{"formula": "HfGe₂SiO₈", "sg": "Pm", "xc": "MACE-MPA-0 (machine-learned potential)", "volume [Å³ per atom]": 10}
{"formula": "MgHg₂S₂Se", "sg": "P3m1", "xc": "PBEsol", "volume [Å³ per atom]": 26}
{"formula": "2H-tungsten disulfide", "sg": "P6₃/mmc", "xc": "LDA", "volume [Å³ per atom]": 17, "lab value": "volume = 17.68 Å³/atom (diffraction)"}
{"formula": "NaBi", "sg": "P4/mmm", "xc": "PBE", "volume [Å³ per atom]": 29}
{"formula": "LiBiCl2Br2", "sg": "Cmmm", "xc": "PBE+D3(BJ)", "volume [Å³ per atom]": 28}
{"formula": "Hf2SiGeO8", "sg": "Cm", "xc": "MACE-MPA-0+D3(BJ) (machine-learned potential)", "volume [Å³ per atom]": 26}
{"formula": "Mg3STe2", "sg": "Immm", "xc": "revPBE", "volume [Å³ per atom]": 25}
{"formula": "MoSeTe", "sg": "P3̄m1", "xc": "PET-OMAD-S+D3(BJ) (machine-learned potential)", "volume [Å³ per atom]": 21}
{"formula": "AlInPSb", "sg": "Pmm2", "xc": "PET-MAD-S 1.6 (machine-learned potential)", "volume [Å³ per atom]": 27}
{"formula": "MgZnO₂", "sg": "P4/mmm", "xc": "MACE-MPA-0 (machine-learned potential)", "volume [Å³ per atom]": 10}
{"formula": "VMn7C2", "sg": "P4/mmm", "xc": "LDA", "remark": "doubtful", "volume [Å³ per atom]": 10}
{"formula": "D03 Fe₃Ni", "xc": "r2SCAN", "volume [Å³ per atom]": 12}
{"formula": "Ti₃CN₂", "sg": "P3̄m1", "xc": "PBE", "volume [Å³ per atom]": 10}
{"formula": "LiAg₃", "sg": "I4/mmm", "xc": "MACE-MPA-0 (machine-learned potential)", "volume [Å³ per atom]": 17}
{"formula": "MnFeCo5Pd", "sg": "P4/mmm", "xc": "PBEsol", "volume [Å³ per atom]": 11}
{"formula": "CaBaS₂", "sg": "R3̄m", "xc": "SevenNet-0+D3(BJ) (machine-learned potential)", "volume [Å³ per atom]": 27}
{"formula": "NaMgF3", "sg": "Pnma", "xc": "MACE-MPA-0 (machine-learned potential)", "volume [Å³ per atom]": 12, "lab value": "volume = 11.25 Å³/atom (250 K, diffraction)"}
{"formula": "ScGaN2", "sg": "P4/mmm", "xc": "r2SCAN", "volume [Å³ per atom]": 11}
{"formula": "HfSnSi2O8", "sg": "I-4m2", "xc": "PBEsol", "volume [Å³ per atom]": 11}
{"formula": "α-tin", "sg": "Fd3̄m", "xc": "PBEsol", "volume [Å³ per atom]": 35, "lab value": "volume = 34.19 Å³/atom (diffraction)"}
{"formula": "AlInGaAs₃", "sg": "Cc", "xc": "MACE-MPA-0 (machine-learned potential)", "volume [Å³ per atom]": 25}
{"formula": "α-CsHF2", "sg": "I4/mcm", "xc": "PET-MAD-S 1.6 (machine-learned potential)", "volume [Å³ per atom]": 18}
{"formula": "4Hc-TaSe2", "sg": "P63mc", "xc": "PBE+D3(BJ)", "volume [Å³ per atom]": 21, "lab value": "volume = 21.75 Å³/atom (diffraction)"}
{"formula": "K2Li8TaNbO10", "sg": "P1", "xc": "PBEsol", "volume [Å³ per atom]": 11}
{"formula": "rhombohedral aluminum carbide", "sg": "R3̄m", "xc": "PET-MAD-S 1.6+D3(BJ) (machine-learned potential)", "volume [Å³ per atom]": 11, "lab value": "volume = 11.42 Å³/atom (diffraction)"}
{"formula": "GaInAsSb", "sg": "R3m", "xc": "PBEsol", "volume [Å³ per atom]": 28}
{"formula": "HfWO₅", "sg": "Cc", "xc": "LDA", "volume [Å³ per atom]": 12}
{"formula": "Ir2Pd2GeSi", "sg": "P3m1", "xc": "PET-OMAD-S (machine-learned potential)", "volume [Å³ per atom]": 14}
{"formula": "Pd4S", "sg": "P-421c", "xc": "MACE-MPA-0 (machine-learned potential)", "volume [Å³ per atom]": 15}
{"formula": "CaIn₂", "sg": "P6₃/mmc", "xc": "MACE-MPA-0 (machine-learned potential)", "volume [Å³ per atom]": 27}
{"formula": "GeSiO₄", "sg": "P2₁2₁2", "xc": "PET-OMat-S (machine-learned potential)", "volume [Å³ per atom]": 9}
{"formula": "ruthenium (Ru)", "sg": "Fm3̄m", "xc": "PBEsol", "volume [Å³ per atom]": 13, "lab value": "Ru (P63/mmc): volume = 13.55 Å³/atom (diffraction)"}